Crystal, Symmetry, Theory, V/N [Å³ per atom], experimental value
Zr2Ni7, C2/m, r2SCAN meta-GGA, 13, volume 12.76 Å³/atom (diffraction)
Mg5SeTe4, I-4m2, HSE06 hybrid DFT, 32, -
Ta3NbMn2, P4/mmm, DFT (PBEsol), 15, -
Cs2SnCl4Br2, I4/mmm, PET-MAD-S 1.6 (machine-learned potential), 33, -